First-principles data

We ran r2SCAN on Al2In2AsP3 in No. 156 (remark: without LO-TO splitting) and found that its highest Γ-point phonon frequency is 439 1/cm.
We ran PBEsol on PdRb2F2Cl2 in No. 25 and found that its conduction-band effective mass is 1.47 m_e.
We ran r2SCAN+D3(BJ) on Hf6TeSe3 in No. 38 ((001) in-plane biaxial strain of +1.5%, no out-of-plane cell relaxation) and found that its mean nearest-neighbour (NN) spacing is 2.779 Å, its minimum distance from Te to its nearest neighbors is 2.903 Å and its first-shell Te bond distance (max.) is 3.089 Å.
We ran PBEsol on NbTlO3 in No. 160 and found that its conduction-band effective mass is 0.99 m_e.
We ran LDA on Fe3N in P6322 and found that its magnetic moment is 1.48 μ_B/atom. As measured, it has a saturation moment per atom of 1.5 μB (spontaneous magnetisation).
We ran LDA on Mo3SnSe2Te6 in No. 156 and found that its enthalpy of formation is -0.25 eV per atom.
When FeRuTiSc in No. 216 is calculated with r2SCAN (remark: doubtful), the enthalpy of formation is -0.34 eV per atom.
When MnCaBr6 in No. 5 is calculated with rVV10, the G_Hill is 5.53 GPa, the polycrystalline Young's modulus (Hill) is 14.78 GPa, the highest phonon frequency at q = 0 for the cell used in the calculation is 255.8 1/cm, the maximum local spin moment is 2.968 μ_B and the Poisson's ratio from the Hill-averaged bulk and shear moduli is 0.336.
When HgNa2SiSe4 in No. 121 is calculated with BLYP, the average volume per atom is 26.9 Å³/atom.
We ran MEAM (force field) on isoferroplatinum (Pt3Fe) (uniaxial [110] strain of +1.5%) (remark: not the ground state) and found that its lowest zone-center optical phonon frequency (negative if imaginary) is 117.3 1/cm.
When Nb3Ta2CN4 in No. 187 is calculated with PET-OMat-S (machine-learned potential), the enthalpy of formation is -1.01 eV per atom.
We ran r2SCAN+D3(BJ) on Zr2SSeTe2 in P3m1 (-1% uniaxial strain along [11-20]) and found that its average strain perpendicular to the loading direction is 0.215 %.
We ran LDA on TlRbSe in No. 160 and found that its compression modulus is 21 GPa.
When AuBO2 in No. 9 is calculated with mBJ, the conduction-band effective mass is 1.60 m_e.
When LiN3 in No. 166 is calculated with LDA, the enthalpy of formation is -0.39 eV per atom. In experiments on LiN3 (C2/m), the formation enthalpy is 10.79 kJ/mol (thermochemical measurement).
When Co4As2P2SeS3 in P1 is calculated with LDA (remark: doubtful: it includes the strain energy of another functional's geometry), the enthalpy of formation is -0.67 eV per atom.
We ran r2SCAN+rVV10 on AuMn2Zn in I-4m2 (remark: not the ground state) and found that its D(E) averaged from about 0.2 eV below to about 0.2 eV above EF is 0.579 states/eV per atom, its mean magnitude of the group velocity on the Fermi surface is 4.862 10⁵ m/s, its spin polarisation in the vicinity of the Fermi level is -48.58 % and its maximum local spin moment is 4.049 μ_B.
When Mg6NPSb2 in Fm-3m is calculated with HSE06, the enthalpy of formation is -0.61 eV per atom.
When Ca4PCl5 in No. 12 (under uniaxial strain of +2% in the [100] direction, other dimensions fixed) is calculated with r2SCAN (remark: without LO-TO splitting), the highest Γ-point phonon frequency is 295 1/cm.
We ran r2SCAN on SnY3As4 in No. 221 and found that its volumetric mass density is 5.732 g/cc, its mean nearest-neighbour (NN) spacing is 2.917 Å, its cell length a is 5.833 Å, its mean interatomic distance between tin and its 6 nearest neighbouring atoms is 2.917 Å and its mean interatomic distance between yttrium and its 6 nearest neighbouring atoms is 2.917 Å.
When AlGaAs2Sb4 in No. 8 is calculated with HSE06, the enthalpy of formation is 0.02 eV per atom.
We ran r2SCAN on HfMo2Si2C5 in R3m (remark: without LO-TO splitting) and found that its highest Γ-point phonon frequency is 838 1/cm.
We ran HSE06 on Sc5C3N in No. 186 (+4.5% shear, axes [0001] and [1-100]) and found that its theoretical minimum direct band gap is 0.646 eV, its strain energy is 5.490 meV atom⁻¹ and its τ is 2.422 GPa.
When ZnCoMn2 in No. 99 ((100) in-plane biaxial strain of +1.5%, no out-of-plane cell relaxation) is calculated with PBEsol, the magnetic moment is 1.36 μ_B/atom.
We ran PET-OMAD-S (machine-learned potential) on AgCsBr2 in No. 166 and found that its enthalpy of formation is -1.07 eV per atom.
We ran PBEsol on Ga3BN2P2 in No. 115 and found that its compression modulus is 146 GPa.
We ran PBEsol on GaAl2As3 in No. 146 and found that its average volume per atom is 22.8 Å³/atom.
We ran r2SCAN on ZnHgCd2S4 in No. 156 and found that its cell length a is 4.065 Å, its c is 13.43 Å, its volumetric mass density is 5.350 g/cc and its mean nearest-neighbour (NN) spacing is 2.466 Å.
When Cs2GeP2 in No. 72 ((100) in-plane biaxial strain of -2.4%) is calculated with PET-MAD-S 1.6 (machine-learned potential), the average volume per atom is 33.4 Å³/atom.
When PtRh2Ru in No. 139 is calculated with PBEsol, the elastic stiffness coefficient c13 is 217.2 GPa, the elastic stiffness coefficient c33 is 488.3 GPa, the elastic stiffness coefficient c44 is 219.5 GPa, the Drude plasma energy ħω_p averaged over directions is 7.716 eV, the Drude plasma frequency for light polarized in the basal plane is 8.249 eV and the Drude plasma energy ħω_p along the c axis is 6.518 eV.
We ran PET-OMat-S (machine-learned potential) on WRuPtNi in I-4m2 and found that its compression modulus is 275 GPa.
When Li2MgZnN2 in R3m is calculated with r2SCAN+D4, the theoretical minimum direct band gap is 1.935 eV.